DFT results

Al7PAs6 in R3m, neutral Al-on-As antisite (site 4 of 6), 56-atom cell by r²SCAN+rVV10 (remark: doubtful) → net spin moment of the cell 0.500 μB, largest spin moment on one atom 0.067 μB
N2 Nb1 Ti1 (001) in I4_1/amd, no. 141, 6.5 Å film by LDA → work function 3.1 eV
Al1 As3 Ga2 (100) in Imm2, no. 44, 8.1 Å film by PBE+D3(BJ) → ionization energy 5.0 eV
In1 N2 Y1 (100) in P4/nmm, no. 129, 3.4 Å film by PBEsol → calculated smallest direct gap 0.850 eV
Ga2AsSb in P3m1, neutral Sb-on-Ga antisite (next to 1 As and 3 Sb), 36-atom cell by r2SCAN (remark: doubtful: the moment doesn't fit the electron count, so bands are partly filled on this k-mesh) → net spin moment of the cell 0.590 μB, largest spin moment on one atom 0.087 μB
Ge1 P1 in C2/m, no. 12, atomically thin sheet, 2 layers by PBE+rVV10L (remark: doubtful: the k-mesh, or the interpolation on it, may be too coarse) → calculated smallest direct gap 0.807 eV; vs measured: bulk Ge1 P1 (C2/m): band gap 0.9 eV
Cd1 S4 Te1 Zn4 in R3m, no. 160 by Stillinger-Weber (force field) (remark: without LO-TO splitting) → top optical phonon 447 cm-1
Co1 Ge1 Pt1 Si1 (010) in Pmc2_1, no. 26, 12.1 Å film by LDA → work function 5.0 eV
Zn2SeTe in P-4m2, neutral Te vacancy, 32-atom cell by HSE06@PBE → calculated widest gap near the Fermi level 2.130 eV, calculated gap between filled and empty levels 2.130 eV; vs measured: undoped ZnSe0.5Te0.5 (alloy, F-43m): band gap 2.12 eV
Ga2Al3 in C2/m, (010) surface, 10.3 Å film by PBE → mean distance to the nearest neighbour 2.801 Å, distance between the film's outermost nuclei 8.917 Å, shortest distance between two atoms 2.726 Å
Cu1 S2 Sb1 (100) in Pmn2_1, no. 31, 3.9 Å film by PBEsol → surface energy 0.2 J/m2
Pd4SeS7 in R3 by PBEsol (remark: doubtful: it includes the strain energy of another functional's geometry) → energy of formation -0.3 eV/atom
Fe1 Li1 P1 in P4/nmm, no. 129, Sb_P defect, 25% Sb by PBEsol → lattice constant a 3.740 Å, lattice constant c 6.047 Å, mean distance from the doped site to its 4 nearest neighbours 2.469 Å, change in volume per atom 7.582 %
Al2 O6 Si1 Zn1 in P-3m1, no. 164, neutral Al_Zn defect, 40-atom cell by PBE+D3(BJ) → mean outward shift of the defect site's first shell of neighbours -0.152 Å, largest shift of a host atom 0.153 Å
As1 Ga1, neutral V_Ga defect, 32-atom cell by PBEsol (remark: doubtful: the moment doesn't fit the electron count, so bands are partly filled on this k-mesh) → net spin moment of the cell 1.649 μB, largest spin moment on one atom 0.085 μB
ordered In0.5Al0.5N in Cm, no. 8, under +1% of biaxial strain in the (10-10) plane (on the ordered crystal's own axes) by PBE+D3(BJ) → calculated widest gap near the Fermi level 0.850 eV, calculated gap between filled and empty levels 0.850 eV; vs measured: In0.5Al0.5N (alloy, wurtzite, P63mc): optical gap 2.56 eV (film, sputtered on sapphire, degenerate n-type 10^20-10^21 cm-3, Burstein-Moss shifted)
Ir1 Si1 (001) in P2_13, no. 198, 4.7 Å film by PET-MAD-S 1.6 (machine-learned potential) → surface energy 1.5 J/m2
Ga2 Se3, (010)-oriented slab, about 12 Å thick by PBEsol → lattice constant a 6.653 Å, lattice constant b 6.664 Å, mean distance to the nearest neighbour 2.379 Å, height between the outermost atoms 10.12 Å
C1 Ca1 F1 K1 O3 (11-20) in P-6m2, no. 187, 10.2 Å film by MACE-MPA-0 (machine-learned potential) → surface energy 0.4 J/m2
Ga2 In1 Sb3 in Cm, no. 8, neutral Ga_Sb defect (next to 2 Ga and 2 In), 30-atom cell by PBE (remark: doubtful) → net spin moment of the cell 0.245 μB, largest spin moment on one atom 0.030 μB
ordered In0.75Ga0.25Sb in P-43m, no. 215 by PET-MAD-S 1.6 (machine-learned potential) → energy of formation -0.2 eV/atom
wurtzite AlN in P63mc, (11-20) surface, 6.2 Å film by PBE → electron affinity 2.9 eV; vs measured: AlN (wurtzite, P63mc): electron affinity 1.9 eV (298 K)
hcp Co (0001) in P6_3/mmc, no. 194, 9.9 Å film by PBEsol → net moment 1.6 μB/atom
Al2 C2 Mn1 Sc5 in I4/mmm, no. 139 by MACE-MPA-0 (machine-learned potential) (remark: doubtful: the cell and its end members may not have kept one structure) → energy of mixing from Mn3AlC and Sc3AlC in the Pm-3m structure 57.22 meV/atom